Calculated properties

compound, symmetry, case, theory, remark, result, experimental value
LiZnP, F-43m, -, PBEsol, doubtful, mean phonon thermal conductivity κph at a temperature of 300 K 9.633 W/m·K; average κL at 300 K (isotopically pure) 9.840 W/m·K, -
zinc blende GaP, F-43m, at 1 GPa, revPBE, -, calculated minimum direct band gap 1.562 eV, GaP (F-43m) at ambient pressure: smallest direct gap 2.9 eV (300 K)
MgGeN2, P3m1, -, PET-MAD-S 1.6 (machine-learned potential), -, elastic modulus C44 66.30 GPa; νH 0.246; polycrystalline longitudinal sound velocity 7.568 km/s; polycrystalline transverse sound velocity 4.392 km/s; Debye temperature from elastic wave velocities 634.6 K, -
hexagonal close-packed Lu, -, at 0.5 GPa, PBEsol, -, bulk modulus K 53 GPa, Lu (P63/mmc) at ambient pressure: bulk modulus 50 GPa
wurtzite CdS, P63mc, at 4.5 GPa, PBE+D3, -, calculated minimum direct band gap 1.365 eV, "CdS (wurtzite, P63mc) at ambient pressure: band gap 2.45 eV (direct)"
Cs2TeI6, Fm-3m, +2.4% biaxial strain in the (001) plane, PBEsol, -, calculated E_gap 1.13 eV, "unstrained Cs2TeI6 (Fm-3m): optical gap 1.59 eV (approximate, UV-visible diffuse reflectance)"
NaNGeO, R3m, -, LDA, doubtful: the gap is so narrow that the bands may be inverted, electron effective mass m* 0.21 m_0, -
AlCu, P3m1, -, PBE, -, mean atomic volume 14.0 A^3/atom, AlCu (C2/m): volume 14.03 Å³/atom (diffraction)
BaAg2S2, P-3m1, -, PBEsol, -, calculated minimum direct band gap 0.793 eV, -
fluorite-type SrCl2, -, -, PBEsol, -, cell length a 6.902 Å; mass density 3.202 g/cm^3; average nearest-neighbor distance ⟨dNN⟩ 2.989 Å; smallest first-neighbour distance of chlorine 2.989 Å; maximum first-shell Cl–neighbour separation r_max 2.989 Å, "a = 6.99 Å (CaF2 type), density 3.052 g/cm³ (fluorite, 300 K, X-ray)"
hcp Ti, -, -3.6% (0001) biaxial strain, PBEsol, without LO-TO splitting, ω_max(Γ) 220 1/cm, -
ordered ZnTe0.75S0.25, P-43m, -, PET-OMAD-S (machine-learned potential), -, polycrystalline transverse sound velocity 2.122 km/s; Debye temperature from elastic wave velocities 239.4 K, -
La3Cd2Hg, P-3m1, -, PET-MAD-S 1.6 (machine-learned potential), -, modulus of rigidity (Hill average) 12.18 GPa; VRH Young's modulus 33.74 GPa; highest Γ-point phonon frequency of the simulation cell 102.4 1/cm; ΔH_mix relative to LaCd (Pm-3m) and LaHg (Pm-3m) -4.756 meV per atom; νH 0.385; polycrystalline longitudinal sound velocity 2.893 km/s, -
hexagonal Na3P, P63/mmc, -, PBEsol+D3(BJ), -, calculated minimum direct band gap 0.631 eV, -
B3N2P, I-4m2, +1% (100) biaxial strain, PBEsol, -, lattice parameter c 11.98 Å; mass density 3.273 g/cm^3; average nearest-neighbor distance ⟨dNN⟩ 1.675 Å; smallest first-neighbour distance of nitrogen 1.631 Å; maximum first-shell N–neighbour separation r_max 1.648 Å; out-of-plane strain ε⊥ for the (100) orientation -0.298 %, -
antifluorite Na2Se, Fm-3m, at 1 GPa, PBEsol, -, lowest zone-centre optic mode frequency (negative when imaginary) 171.7 1/cm; mean phonon thermal conductivity κph at a temperature of 300 K 5.553 W/m·K; average κL at 300 K (isotopically pure) 5.625 W/m·K, -